CaMgSbH [P-6m2]; DFT (r2SCAN); theoretical E_gap: 1.41 eV
CaMnO₂ [Pmmm], 3/3 superlattice; DFT (PBEsol); theoretical E_gap: 0.00 eV
LuScMn₂Ru₂Si₂Ge₂ [C222], 1/1 superlattice; hybrid DFT (HSE06); theoretical E_gap: 0.00 eV
V₂Ru₃Ge₂ [R3m]; DFT (PBEsol); theoretical E_gap: 0.00 eV
CoIr₂PdSi₂Ge₂ [P1], 2/2 superlattice; DFT (PBEsol); theoretical E_gap: 0.00 eV
Gd2BiO2 [I4/mmm]; hybrid DFT (HSE06); theoretical E_gap: 0.00 eV
rock-salt potassium bromide [Fm-3m]; DFT (LDA); theoretical E_gap: 4.43 eV [observed: band gap = 7.4 eV]
IrIn₄ [Fmmm]; HSEsol; theoretical E_gap: 0.00 eV
MgNd₂CoCd [P4/mmm]; DFT (r2SCAN) (remark: doubtful: the cell isn't fully relaxed); theoretical E_gap: 0.00 eV
Na₂TiAlTe₄ [P-3m1], 1/1 superlattice; PBEsol+DMFT; theoretical E_gap: 0.00 eV
Pd₄CoNi [P4/nmm]; DFT (r2SCAN); theoretical E_gap: 0.00 eV
Al₃Ga₃N₃P₂As [P1], 2/2 superlattice; hybrid DFT (HSE06); theoretical E_gap: 0.49 eV
yttrium fluorosulfide [C2/m]; hybrid DFT (HSE06); theoretical E_gap: 3.98 eV
KAu₂As [I-42d]; PBEsol+SOC; theoretical E_gap: 0.48 eV
Ti2GaN [P63/mmc]; DFT (r2SCAN); theoretical E_gap: 0.00 eV
Ba2CuAgSb2 [P-6m2], 1 + 1 superlattice; hybrid DFT (HSE06); theoretical E_gap: 0.49 eV